Computed values

Compound & Space group & Case & Functional & Remark & Result & lab value \\
\hline
AuSnSb & P213 & (001) surface, 13.3 Å film & DFT-r2SCAN & doubtful & near-Fermi-level density of states (DOS, window half-width ≈ 0.2 eV) 0.292 states/eV per atom & - \\
(11-20) trigonal As2Cu2Y surface & P-3m1 & 8.1 Å thick layer & DFT-PBEsol & - & specific surface energy 1.02 J/m2 & - \\
trigonal AgNbS4Ta & P3m1 & 2D sheet, 1L & MS-PBEl & - & near-Fermi-level density of states (DOS, window half-width ≈ 0.2 eV) 0.368 states/eV per atom & - \\
trigonal CGe3Si2 & P3m1 & - & DFT-PBEsol & - & formation energy per atom 0.39 eV per atom & - \\
cubic InNiSb & F-43m & - & SevenNet-l3i5 (machine-learned potential) & - & lowest zone-centre optic mode frequency (negative when imaginary) 95.41 cm-1 & - \\
tetragonal Au3Mg2Sc2Zn & P-4m2 & silver dopant on a magnesium site, site fraction 1/8 & DFT-PBEsol & - & energy of substitution 0.65 eV & - \\
NbWSi2C4 & P3m1 & - & r2SCAN+SOC & - & near-Fermi-level density of states (DOS, window half-width ≈ 0.2 eV) 0.332 states/eV per atom & - \\
Rb2ZrCl4Br2 & I4/m & In substituting for Zr, 1 in 4 & DFT-r2SCAN & - & computed widest band gap in the vicinity of the Fermi level 3.515 eV; computed occupied-unoccupied gap 0.000 eV & undoped Rb2ZrCl4Br2 (alloy, Fm-3m): optical gap = 3.78 eV (optical band gap) \\
monoclinic Cu2O8Ti3 & C2/m & neutral vacant titanium site (site 1 of 2), 26-atom supercell & GAM & not the ground state & cell spin magnetic moment 0.085 μ_B; maximum spin magnetic moment on a single atom 0.018 μ_B & - \\
rhombohedral AgF2H & R-3m & neutral vacant hydrogen site, 32-atom supercell & DFT (LDA) & - & cell spin magnetic moment 1 μ_B; maximum spin magnetic moment on a single atom 0.115 μ_B & - \\
BaAs3 & C2/m & - & DFT-HSE06 & doubtful: it includes the strain energy of another functional's geometry & formation energy per atom -0.75 eV per atom & - \\
CsRbHgF6 & P3m1 & neutral O interstitial, 27-atom cell & r2SCAN+D4 & - & near-Fermi-level density of states (DOS, window half-width ≈ 0.4 eV) 0.498 states/eV per atom & - \\
orthorhombic GeNbTe4 & Cmc2_1 & 2D sheet, 2 layers thick & DFT-r2SCAN & - & E_vac − EF 4.59 eV & - \\
tetragonal O6Ti2V & P4_2/mnm & neutral hydrogen in an interstitial position, 36-atom supercell & optB88-vdW+U & - & computed occupied-unoccupied gap 0.068 eV & - \\
Ca2RhNiGe2 & P-4m2 & Fe substituting for Rh, 1 in 4 & DFT-r2SCAN & - & energy of substitution 0.92 eV & - \\
monoclinic CoFe4MnNi2 & P2/m & neutral antisite cobalt on the iron sublattice (next to 4 Fe, 4 Mn and 4 Ni), 32-atom supercell & DFT-PBEsol & doubtful & mean radial displacement of the defect's first coordination shell (positive outward) -0.005 Å; maximum host-atom displacement 0.009 Å & - \\
orthorhombic AgCo6Cu7 & Amm2 & platinum dopant on a cobalt site (site 3 of 6), x_Pt = 16.7% & DFT-PBEsol & - & a 4.111 Å; unit cell dimension b 2.561 Å; cell length c 31.25 Å; avg. dopant–NN distance (12 neighbors) 2.619 Å; lattice volume change on a per-atom basis 3.512 % & - \\
Hf2S4Se2Zr & - & 2D sheet & DFT (LDA) & - & VBM depth below vacuum 6.17 eV & - \\
tetragonal C4Ta2WZr & I-4m2 & neutral vacant zirconium site, 32-atom supercell & DFT-r2SCAN & - & mean radial displacement of the defect's first coordination shell (positive outward) -0.052 Å; maximum host-atom displacement 0.221 Å & - \\
pyrite-type O2Sn & Pa-3 & yttrium dopant on a tin site, site fraction 1/8 & DFT (LDA) & - & cell spin magnetic moment 1.004 μ_B; maximum spin magnetic moment on a single atom 0.076 μ_B & - \\
InGa3Al3Sb7 & P1 & neutral Al vacancy (site 3 of 3), 28-atom cell, from the pure elements & MACE-MPA-0+D3(BJ) (machine-learned potential) & - & formation enthalpy 1.40 eV & - \\
Br6Cs2Mn & - & film with its surfaces parallel to the (111) planes, ~12 Å thick, indexed on the ordered crystal's axes & PBEsol+DMFT & - & max. long-lived d moment (PM state) 3.372 μ_B; maximum instantaneous local moment of a d shell 3.579 μ_B & - \\
KInAs & P-1 & - & AFQMC & - & cohesive energy (E_coh) 2.650 eV per atom & - \\
(110) tetragonal MnTa4 surface & I4/m & 15.3 Å thick layer & DFT-r2SCAN & - & specific surface energy 2.86 J/m2 & - \\